Volume, by material and method

inverse spinel MgFe2O4 (P4122)
- calculated, r2SCAN+U: 10.51 Å³/atom
- calculated, r2SCAN: 10.39 Å³/atom
- experiment: 9.98 Å³/atom (diffraction)

C4H21NO6 (P21/m)
- calculated, r2SCAN+D4: 7.658 Å³/atom
- calculated, CHGNet 0.3.0+D3(BJ) (machine-learned potential): 7.755 Å³/atom
- calculated, r2SCAN+rVV10: 7.53 Å³/atom
- calculated, optB88-vdW: 7.628 Å³/atom
- experiment: 8.33 Å³/atom (150 K, diffraction)
- experiment: 8.27 Å³/atom (100 K, diffraction)
- experiment: 8.44 Å³/atom (190 K, diffraction)

CsBSe3 (P21/c)
- calculated, PBEsol: 28.08 Å³/atom
- calculated, PET-OMAD-S (machine-learned potential): 28.21 Å³/atom
- calculated, MACE-MPA-0+D3(BJ) (machine-learned potential): 28.24 Å³/atom
- calculated, r2SCAN: 29.75 Å³/atom
- calculated, PBE: 30.93 Å³/atom
- calculated, AM05: 30.23 Å³/atom
- calculated, r2SCAN+rVV10: 28.22 Å³/atom
- calculated, SevenNet-0 (machine-learned potential): 31.24 Å³/atom
- experiment: 28.56 Å³/atom (diffraction)

Na3FeS3 (P21/c)
- calculated, r2SCAN: 21.81 Å³/atom
- experiment: 22.30 Å³/atom (diffraction)

C6H4Cl2N2Ni (Pnma)
- calculated, r2SCAN+rVV10: 12.73 Å³/atom
- experiment: 13.18 Å³/atom (298 K, diffraction)

Pb4BiO4(PO4) (P-1)
- calculated, r2SCAN+rVV10: 16.55 Å³/atom
- calculated, HSE06+D3: 16.26 Å³/atom
- experiment: 16.56 Å³/atom (diffraction)

Mo2S3 (P21/m)
- calculated, BLYP: 18.06 Å³/atom
- calculated, PBE: 16.71 Å³/atom
- calculated, r2SCAN+D3: 16.36 Å³/atom
- calculated, PET-MAD-S 1.6 (machine-learned potential): 16.71 Å³/atom
- calculated, PBE0: 16.31 Å³/atom
- calculated, r2SCAN: 16.7 Å³/atom
- calculated, HSE06: 16.29 Å³/atom
- calculated, LDA: 15.58 Å³/atom
- experiment: 16.48 Å³/atom (diffraction)

K5Li2NdF10 (Pnma)
- calculated, r2SCAN: 15.14 Å³/atom
- experiment: 15.40 Å³/atom (diffraction)

Ni(C4H6N8)(N3)2 (P-1)
- calculated, r2SCAN: 10.24 Å³/atom
- calculated, r2SCAN+rVV10: 9.76 Å³/atom
- experiment: 10.23 Å³/atom (293 K, diffraction)

FeN (P63/mmc)
- calculated, PBE: 8.083 Å³/atom
- calculated, PET-OMat-S (machine-learned potential): 8.029 Å³/atom
- experiment: 7.29 Å³/atom (diffraction)

kröhnkite-type Na2Mn(SO4)2·2H2O
- calculated, r2SCAN+U: 10.37 Å³/atom
- experiment: 10.52 Å³/atom (diffraction)

Mg4Rh7P6 (Im-3m)
- calculated, PBEsol: 14.02 Å³/atom
- calculated, r2SCAN: 14.22 Å³/atom
- calculated, r2SCAN+rVV10: 14.11 Å³/atom
- calculated, PBE: 14.49 Å³/atom
- experiment: 14.18 Å³/atom (diffraction)

B2 YbIn
- calculated, rVV10: 27.44 Å³/atom
- calculated, PET-OMat-S (machine-learned potential): 25.64 Å³/atom
- calculated, HSE06: 28.69 Å³/atom
- calculated, r2SCAN: 26.82 Å³/atom
- calculated, TPSS: 26.88 Å³/atom
- calculated, MS0: 26.53 Å³/atom
- calculated, PBEsol: 25.9 Å³/atom
- experiment: 27.60 Å³/atom (diffraction)

C6H16Cl6N4O4Re (P-1)
- calculated, r2SCAN+rVV10: 11.45 Å³/atom
- experiment: 11.73 Å³/atom (100 K, diffraction)

C8H6Br2CdN4 (Cmcm)
- calculated, r2SCAN+rVV10: 12.89 Å³/atom
- experiment: 13.17 Å³/atom (223 K, diffraction)

Rh(NH3)3Cl3 (P21/m)
- calculated, r2SCAN+rVV10: 10.62 Å³/atom
- experiment: 11.19 Å³/atom (300 K, diffraction)